Calculated properties

- Li3Al2 (R-3m): DFT-PBEsol DOS within ~0.2 eV of E_F 0.194 states/eV per atom
- CoCu (Cmmm): SevenNet-0 (machine-learned potential) (remark: without LO-TO splitting) highest phonon wavenumber at q = 0 (without LO–TO splitting) 235 cm-1
- Sr2InSbS6 (Pmm2): PET-OMat-S (machine-learned potential) bulk modulus K 39 GPa
- TiBiCo2O6 (R3): DFT-PBE (remark: doubtful: the gap is so narrow that the bands may be crossed or inverted) calculated E_gap 0.13 eV
- zinc oxide (P6_3mc): r2SCAN+rVV10 (remark: doubtful: it includes the strain energy of another functional's geometry) formation energy -1.69 eV per atom [lab value: ZnO (wurtzite, P63mc): formation enthalpy -350.5 kJ/mol (298.15 K)]
- 2H-Si0.5Ge0.5, (0001) biaxial strain, ε = +3%: Tersoff (force field) energy relative to the unstrained structure 22.73 meV/atom, average of the two in-plane principal stresses (tension taken as positive) 5.442 GPa
- defect chalcopyrite cadmium gallium telluride (I-4): DFT-PBE (remark: without LO-TO splitting) highest phonon wavenumber at q = 0 (without LO–TO splitting) 202 cm-1 [lab value: highest zone-centre phonon 234 cm⁻¹ (Raman scattering)]
- Ru5Pt3 (P-6m2), +0.8% biaxial strain in the (0001) plane: DFT (r2SCAN) relative change in the (0001) interplanar spacing -0.640 %
- PbSi6C7 (I-4m2): DFT-PBE atomic volume 11.5 Å3/atom
- GeSSe (P3m1): PET-MAD-S 1.6+D3(BJ) (machine-learned potential) (remark: without LO-TO splitting) highest phonon wavenumber at q = 0 (without LO–TO splitting) 362 cm-1
- Hf3SnSSe7, sheet: MACE-MPA-0 (machine-learned potential) formation energy -1.11 eV per atom
- Ga6PN5 (P31m), under biaxial strain of +1.5% in the (0001) plane, other dimensions fixed: DFT-PBEsol calculated E_gap 1.17 eV